Within r²SCAN+rVV10, sodium ytterbium selenide (NaYbSe2) (space group P6_3/mmc) is found to have a magnetic moment of 0.0 μB/atom. In experiments on NaYbSe2 (R-3m), the saturation moment per atom is 0.375 μB (single crystal, in a saturating field, in the basal plane, 0.47 K, high-field magnetization).
palladium copper germanide (PdCu6Ge2) (space group Immm) was studied in r²SCAN, where its colour CIELAB (L*) equals 81, its colour CIELAB (a*) equals 2, its colour CIELAB (b*) equals 4 and its colour CIELAB (C*) equals 5.
intermetallic La2Mg4RuCu (space group Amm2) was studied in r²SCAN, where its field gradient Vzz (Ru) equals 13.0 ×10²¹ V/m², its field gradient's asymmetry (Ru) equals 0.66, its quadrupole coupling size (Ru) equals 144 MHz, its highest NQR line (Ru) equals 40.3 MHz, its field gradient Vzz (Cu) equals 5.41 ×10²¹ V/m² and its field gradient's asymmetry (Cu) equals 0.02.
Within r²SCAN+rVV10, Nb3TeAt7 (space group P3m1) is found to have a volume of 34 Å³/atom.
Within r²SCAN, silver rhodium oxide (AgRhO3) (space group R-3) is found to have an electrons per atom (filled shells, Ag 4d) of 9.6, a band centre from the Fermi level (filled shells, Ag 4d) of -2.79 eV, an electrons per atom (filled shells, Rh 4d) of 6.9, a band centre from the Fermi level (filled shells, Rh 4d) of -3.74 eV, an electrons per atom (filled shells, O 2p) of 4.8 and a band centre from the Fermi level (filled shells, O 2p) of -4.06 eV.
rubidium rhodium fluoride (Rb2RhF6) (space group P-3m1) was studied in HSE06, where its calculated band gap equals 2.3 eV.
Ba8PtSi2O14 (space group C2/m) was studied in r²SCAN, where its mean Bader basin volume (Ba) equals 23.6 Å³, its mean Bader basin volume (Pt) equals 12.6 Å³, its mean Bader basin volume (Si) equals 2.8 Å³ and its mean Bader basin volume (O) equals 15.3 Å³.
Within r²SCAN, Zr2Zn3In3 (space group Pmmm) is found to have a nearest neighbours (Zn–In) of 2.91 Å, a nearest neighbours (Zn–Zn) of 2.92 Å, a nearest neighbours (Zr–Zn) of 2.97 Å and a nearest neighbours (In–In) of 3.00 Å.